Computed values

| crystal | space group | case | theory | result | measured |
|---|---|---|---|---|---|
| AgNO₃ | R-3c | - | MACE-MPA-0+D3(BJ) (machine-learned potential) | average volume per atom 13.7 A^3/atom | AgNO3 (Pbca): volume = 12.97 Å³/atom (diffraction) |
| BaNiO₃ | P6₃mc | +0.8% [1-100] uniaxial strain | DFT-PBEsol | strain energy Es 0.351 meV atom⁻¹; uniaxial stress (+ tensile, − compressive) 1.079 GPa | - |
| HfMgNi₂ | Cmmm | - | DFT-r2SCAN | average volume per atom 15.2 A^3/atom | - |
| In4AlN5 | R3m | - | GFN1-xTB (tight binding) | average volume per atom 16.4 A^3/atom | - |
| MoN₂V | P-6 | - | DFT-PBEsol | bulk modulus 370 GPa | - |
| MoSi | Pm-3m | - | DFT-HSE06 | DOS within ~0.2 eV of EF 0.926 states/eV per atom; average band velocity magnitude at EF 5.269 10⁵ m/s | - |
| Hf2RhAu3 | P4mm | +1% uniaxial strain along [110], other dimensions held | DFT-PBEsol | DOS within ~0.2 eV of EF 0.447 states/eV per atom; strain energy Es 1.724 meV atom⁻¹; uniaxial stress (+ tensile, − compressive) 3.142 GPa | - |
| AuCIrY₂ | P4/mmm | - | DFT-r2SCAN | heat of formation -0.84 eV atom⁻¹ | - |
| La₂Mg₂Pd | I4/mmm | +3% (001) biaxial strain | BEEF-vdW | strain energy Es 8.481 meV atom⁻¹; average of the two in-plane principal stresses (tension taken as positive) 1.383 GPa | - |
| GaNa₂S₄Sc | I-4 | - | PET-OMAD-S (machine-learned potential) | second-order elastic constant C44 13.28 GPa; Poisson's ratio from the Hill-averaged bulk and shear moduli 0.371; speed of sound (longitudinal, polycrystalline) 3.934 km s⁻¹; transverse elastic wave velocity in the polycrystal 1.784 km s⁻¹; θD from the mean sound velocity 207.3 K | - |
| Pt₂RuV | P4/mmm | - | PET-OMat-S (machine-learned potential) | second-order elastic constant C44 175.6 GPa; Poisson's ratio from the Hill-averaged bulk and shear moduli 0.255; speed of sound (longitudinal, polycrystalline) 5.368 km s⁻¹; transverse elastic wave velocity in the polycrystal 3.080 km s⁻¹; θD from the mean sound velocity 418.4 K | - |
| modified-fluorite O₂Ru | - | - | DFT-HSE06 | minimum optical phonon frequency ω_min at the Γ point (imaginary modes negative) 212.5 cm^-1 | - |
| B1 InN | - | under uniaxial strain of +3% in the [110] direction, other dimensions fixed | r2SCAN+SOC | strain energy Es 11.50 meV atom⁻¹; uniaxial stress (+ tensile, − compressive) 9.388 GPa | - |
| NiPt₂Te₆ | R-3 | - | DFT-r2SCAN | average volume per atom 25.1 A^3/atom | - |
| AlNZr₂ | R-3m | - | DFT-PBEsol | bulk modulus 147 GPa | - |
| K₂Li₂Te₄Zr | C222 | - | rev-vdW-DF2 | heat of formation -1.02 eV atom⁻¹ | - |